Simulation summary

## zircon (ZrSiO4), rhodium-for-zirconium substitution (Rh_Zr), substitution level 1/6
r²SCAN results
remark: doubtful: the moment doesn't fit the electron count, so bands are partly filled on this k-mesh
theoretical largest gap near EF: 1.922 eV
theoretical gap between the highest occupied and lowest unoccupied levels: 0.000 eV
measured: undoped ZrSiO4 (I41/amd): band gap = 7.1 eV (estimate from synchrotron-excited luminescence spectra)

## CoMo5Ta6(001) slab (No. 71), 20.2 Å thick layer
HISS results
work function φ: 4.92 eV

## Fe3N2(001) slab (No. 62), 11.0 Å thick layer
PBEsol results
D(E) averaged from about 0.2 eV below to about 0.2 eV above EF: 0.734 states/eV per atom
spin polarization near EF: -32.54 %
max. atomic spin moment ms: 2.024 μB

## Au4Pd3Y (No. 12), neutral yttrium antisite on the palladium site (Y_Pd) (next to 8 Au and 4 Pd), 32-site supercell
r²SCAN results
mean radial displacement of the defect's first coordination shell (positive outward): 0.053 Å
maximum host-atom displacement: 0.114 Å

## Cr4MoHf (No. 216), zirconium-for-hafnium substitution (Zr_Hf), substitution level 1/4
HSE06 results
D(E) averaged from about 0.4 eV below to about 0.4 eV above EF: 0.624 states/eV per atom

## 4Hb-tantalum diselenide, indium-for-tantalum substitution (In_Ta) (site 1 of 2), substitution level 1/16
r²SCAN results
remark: doubtful: the cells may differ in a second way, such as a distortion that only some of them made, so their differences needn't come from the stated change
D(E) averaged from about 0.4 eV below to about 0.4 eV above EF: 0.470 states/eV per atom

## AlSeI (No. 12), bismuth-for-selenium substitution (Bi_Se), substitution level 1/12
DSH results
theoretical gap between the highest occupied and lowest unoccupied levels: 2.044 eV
cell spin magnetic moment: 1 μB
max. atomic spin moment ms: 0.332 μB

## TiY8(101) slab (No. 139), 8.8 Å thick layer
HSE06 results
theoretical band gap: 0.00 eV